First-principles data

With LAK, we obtain for a neutral iridium vacancy in cubic Laves phase YIr₂ (24 atoms/cell) a density of states within about 0.4 eV of the Fermi level of 0.697 states/eV per atom.

With GGA-PBEsol, we obtain for a (100)-oriented W₂Mo₅ surface (space group C2/m, #12) (4.7 Å thin film) a density of states within about 0.2 eV of the Fermi level of 1.137 states/eV per atom.

Calculations on HfSiC₂ (space group P3m1, #156) with GGA-PBE yield a calculated widest gap near the Fermi level of 1.125 eV and a calculated gap between filled and empty levels of 1.125 eV.

Calculations on a (110)-oriented Li₂CaSi surface (space group P4/mmm, #123) (10.0 Å thin film) with PW91 (remark: doubtful: it includes the strain energy of another functional's geometry) yield a surface energy of 0.4 J/m2.

Calculations on N substituting for P (next to 1 Ga and 3 In) in InGaPSb (space group P3m1) (1 in 8) with PET-OMat-S+D3(BJ) (machine-learned potential) yield a substitution energy of 1.0 eV.

Calculations on a (001)-oriented CoCu₂ surface (space group I4/mmm, #139) (16.5 Å thin film) with GGA-PBEsol yield a work function of 4.7 eV.

With PBE+D3(BJ), we obtain for a 2D sheet of ZrMoTeO₈ (space group P3m1, #156) (2L) (remark: doubtful) an ionization potential of 9.0 eV.

Calculations on the (010) surface of Ta4V (space group Fmmm) (6.9 Å film) with GGA-PBEsol yield a mean distance to the nearest neighbour of 2.709 Å, a distance between the film's outermost nuclei of 4.526 Å and a shortest distance between two atoms of 2.575 Å.

Calculations on the (11-20) surface of In4AlP3As2 (space group R3m) (6.2 Å film) with LDA yield an ionization potential of 5.4 eV.

Calculations on CdHg5S6 (space group P31m) with rev-vdW-DF2 yield a formation energy of -0.3 eV/atom.

Calculations on a (001)-oriented pyrite-type PdSb₂ surface (9.8 Å thin film) with GGA-PBEsol yield a work function of 4.4 eV.

With PET-MAD-S 1.6+D3(BJ) (machine-learned potential), we obtain for SnPt₂S₂Se₄ (space group C2, #5) a bulk modulus of 41 GPa.

Calculations on a (110)-oriented FeW₃ surface (space group Fm3̄m, #225) (8.7 Å thin film) with GGA-PBE yield a magnetic moment of 0.5 μB/atom.

With GGA-PBEsol, we obtain for a germanium substitutional on gallium in GaAs (space group Cmc2₁, #36) (+1% (101̄0) epitaxial strain, dopant fraction 1/16) a lattice constant a of 4.028 Å, a lattice constant b of 6.900 Å, a lattice constant c of 6.640 Å, a mean distance from the doped site to its 4 nearest neighbours of 2.504 Å and a change in volume per atom of 0.452 %.

Calculations on the (110) surface of zinc-blende GaN (space group F-43m) (6.4 Å film) with GGA-PBE yield an electron affinity of 4.2 eV. Experiment gives GaN (P63mc) an electron affinity of 4.11 eV (n-type).

Calculations on a lead substitutional on arsenic (8-fold site) in Hf₂SiAs₃ (space group P4̄m2, #115) (sublattice concentration 1/12) with rev-vdW-DF2 (remark: doubtful: it includes the strain energy of another functional's geometry) yield a substitution energy of 2.6 eV.

With PW91, we obtain for Ti₂TaCo₉ (space group P4/mmm, #123) a formation energy of -0.2 eV/atom.

With revPBE, we obtain for ScInAl2O6 (space group R3) an electron effective mass of 0.42 m_e.

Calculations on Ge₃Si (space group R3̄m, #166) with GGA-PBE yield a lattice constant a of 4.024 Å and a lattice constant c of 39.36 Å.

With GGA-PBE, we obtain for a (112̄0)-oriented CuInSe₂ surface (space group R3m, #160) (8.3 Å thin film) a mean distance to the nearest neighbour of 2.462 Å, a distance between the film's outermost nuclei of 6.770 Å and a shortest distance between two atoms of 2.348 Å.

Calculations on an antimony substitutional on tin in half-Heusler ScAuSn (space group F4̄3m, #216) (sublattice concentration 1/8) with SevenNet-l3i5 (machine-learned potential) yield a substitution energy of -0.2 eV.

Calculations on a tellurium substitutional on selenium (site 5 of 6) in Sb₄S₃Se₃ (space group Pm, #6) (sublattice concentration 1/12) with PBE+D3(BJ) yield a substitution energy of 0.5 eV.

Calculations on a (112̄0)-oriented Hg₂Zn₂Se₂TeS surface (space group R3m, #160) (6.4 Å thin film) with LDA yield an electron affinity of 4.5 eV.

With GGA-PBEsol, we obtain for a (110)-oriented beta′-AgCd surface (14.1 Å thin film) a mean distance to the nearest neighbour of 2.882 Å, a distance between the film's outermost nuclei of 12.29 Å and a shortest distance between two atoms of 2.873 Å.

With GGA-PBE, we obtain for costibite CoSbS (space group Pmn21) a volume of 18 Å³/atom. When CoSbS (Pmn21) is measured, the volume is 17.15 Å³/atom (diffraction).

With SCAN, we obtain for a germanium substitutional on antimony in Mg₃AsSb (space group Pmm2, #25) (Ge doping level: 25%) a calculated widest gap near the Fermi level of 0.277 eV and a calculated gap between filled and empty levels of 0.000 eV.

Calculations on a (112̄0)-oriented 2H-AlP surface (17.4 Å thin film) with PBEsol+D3(BJ) (remark: doubtful: it includes the strain energy of another functional's geometry) yield a surface energy of 1.2 J/m2.

Calculations on a (112̄0)-oriented rhombohedral Al₄C₃ surface (5.0 Å thin film) with rev-vdW-DF2 yield an electron affinity of 4.6 eV.

Calculations on a neutral boron interstitial in B2 AlIr (space group Pm3̄m, #221) (Al-rich environment, 32 atoms per supercell) with GGA-PBE yield a formation energy of 4.2 eV.

Calculations on a neutral lead vacancy (next to 3 C) in a sheet of Pb₃Si₂C₃ (pure-element reservoirs, 32-atom supercell) with GGA-PBEsol (remark: doubtful: it includes the strain energy of another functional's geometry) yield a formation energy of 1.2 eV.

With HSE06, we obtain for 4H-ZnS (space group P6₃mc, #186) a calculated widest gap near the Fermi level of 3.519 eV and a calculated gap between filled and empty levels of 3.519 eV. Experiment gives it a band gap of 3.85 eV (4H).

Calculations on a neutral tin vacancy (site 1 of 4) in Sn₂SiGe₃ (space group P3m1, #156) (36 atoms/cell) with WC (remark: doubtful) yield a net spin moment of the cell of 0.203 μB and a largest spin moment on one atom of 0.036 μB.